Simulation summary

| formula | space group | case | functional | remark | result | experimental value |
|---|---|---|---|---|---|---|
| Nb2SnC MAX phase | P63/mmc | - | r2SCAN meta-GGA | - | elastic constant C33 267 GPa; elastic constant C44 105 GPa; elastic constant C66 79.0 GPa | - |
| fergusonite LaNbO4 | C2/c | - | BLYP | - | formation energy -3.33 eV per atom | - |
| Y2Mo4O15 | P21/c | - | RPBE | - | formation energy -2.37 eV per atom | - |
| chalcopyrite ZnGeAs2 | I-42d | - | B3LYP | - | Debye temperature 329 K | Debye temperature = 263 K (from elastic constants) |
| layered perovskite RuSr$_{2}$O$_{4}$ | I4/mmm, No. 139 | - | r2SCANh | - | formation energy -2.36 eV per atom | - |
| half-Heusler SnNiHf | - | - | HSE06 hybrid DFT | - | calculated band gap 0.47 eV | band gap = 0.22 eV (half-Heusler, approximate, undoped) |
| CaB$_{6}$ | Pm$\bar{3}$m, No. 221 | - | r2SCAN meta-GGA | - | bulk modulus 155 GPa | bulk modulus = 170 GPa (powder, synchrotron XRD in a diamond anvil cell at room temperature) |
| AlMnCu$_{2}$ Heusler alloy | - | - | vdW-DF-cx | - | formation energy -0.11 eV per atom | - |
| spinel Cr$_{2}$HgS$_{4}$ | - | - | revPBE | - | spin moment of Cr 2.76 μB | ordered moment = 2.71 μB (for Cr, 4.2 K) |
| C15 Pt$_{2}$Pr | - | - | revPBE | - | volume 20.4 Å³ per atom | volume = 19.09 Å³/atom (diffraction) |
| Heusler MnRh$_{2}$Ge | - | - | revPBE | - | formation energy -0.45 eV per atom | - |
| clausthalite (PbSe) | - | based on the r²SCAN-rVV10 crystal structure | HISS | - | calculated least direct gap 0.86 eV | smallest direct gap = 0.29 eV (rocksalt, 300 K) |
| rhombohedral Bi2Te3 | R-3m | - | LAK | - | longitudinal speed of sound 2.38 km/s; transverse speed of sound 1.36 km/s; Debye temperature 127 K | longitudinal speed of sound = 2.8 km/s (polycrystal, 300 K, resonant ultrasound), transverse speed of sound = 1.55 km/s (polycrystal, 300 K, resonant ultrasound), Debye temperature = 162 K (calorimetric, low-temperature specific heat) |
| Ni$_{3}$B$_{2}$O$_{6}$ kotoite | - | - | RPBE | - | formation energy -1.30 eV per atom | - |
| W$_{2}$LuKO$_{8}$ | C2/c, No. 15 | - | r2SCAN+D4 | - | formation energy -2.79 eV per atom | - |
| Tl$_{2}$TeBr$_{6}$ | P4/mnc, No. 128 | - | DFT (PBE) | - | formation energy -0.62 eV per atom | - |
| HgBaSe$_{2}$ | Pmc2$_{1}$, No. 26 | - | revPBE+D3 | - | formation energy -1.17 eV per atom | - |
| chalcopyrite AgGaS2 | I-42d | on the r2SCAN structure | DD-RSH-CAM with spin-orbit coupling | - | calculated band gap 2.79 eV | band gap = 2.64 eV (optical absorption edge) |
| zircon-type LuPO$_{4}$ | - | - | DFT (PBEsol) | - | volume 11.4 Å³ per atom | volume = 11.45 Å³/atom (diffraction) |
| Bi2WO6 | Pca21 | - | vdW-DF-cx | - | calculated least direct gap 2.04 eV | - |
| rock-salt CrN | - | single point on the r2SCAN geometry | r2SCAN with its own U and V | - | spin moment of Cr 2.56 μB | ordered moment = 2.4 μB (for Cr, in the orthorhombic phase below the Néel point, by neutron diffraction) |
| fcc Ca | Fm-3m | - | DFT (PBEsol) | - | elastic constant C33 22.8 GPa; elastic constant C44 12.2 GPa; elastic constant C66 12.2 GPa | C44 = 14 GPa (single crystal) |
| cyanospinel K$_{2}$ZnC$_{4}$N$_{4}$ | - | - | r2SCAN meta-GGA | - | isotropic shear modulus 4.27 GPa; isotropic Young's modulus 11.9 GPa; isotropic Poisson's ratio 0.392; elastic constant C11 26.1 GPa; elastic constant C12 14.5 GPa; elastic constant C13 14.5 GPa | - |
| tetragonal Na$_{3}$SbS$_{4}$ | - | - | BLYP | without LO-TO splitting | highest zone-center phonon 342 cm⁻¹ | - |
| rock-salt BaO | - | - | r2SCAN meta-GGA | of the electrons alone, at long wavelengths | refractive index 1.97; birefringence 0.000 | refractive index = 1.98 (at 589.3 nm, 293 K) |
| TiCl$_{4}$ | P2$_{1}$/c, No. 14 | - | rev-vdW-DF2 | - | lattice constant a 9.648 Å; lattice constant b 6.452 Å; lattice constant c 9.652 Å; cell angle β 102.12 degrees | - |
| cubic VO | - | - | r2SCAN meta-GGA | - | formation energy -2.21 eV per atom | formation enthalpy = -431.8 kJ/mol, or -2.238 eV/atom (face-centred cubic, 298 K) |
| inverse spinel TiFe$_{2}$O$_{4}$ | Imma, No. 74 | - | DFT (PBE) | - | volume 10.8 Å³ per atom | TiFe2O4 (Fd-3m): volume = 11.14 Å³/atom (diffraction) |
| ZnAs$_{2}$ | P2$_{1}$/c, No. 14 | - | vdW-DF-cx | - | lattice constant a 9.246 Å; lattice constant b 7.670 Å; lattice constant c 8.014 Å; cell angle β 102.53 degrees | a = 9.287, b = 7.691, c = 8.01 Å (X-ray diffraction, on the paper's own axes) |
| orthorhombic MnGdO$_{3}$ | - | - | revPBE | - | magnetic moment 0.60 μB per atom | - |
| V$_{4}$Ba$_{2}$Te$_{3}$O$_{18}$ | C2/c, No. 15 | - | r2SCAN meta-GGA | - | formation energy -2.26 eV per atom | - |
| HgCdSBr | Cmmm | - | vdW-DF-cx | - | lattice constant a 9.428 Å; lattice constant b 16.452 Å; lattice constant c 5.470 Å | - |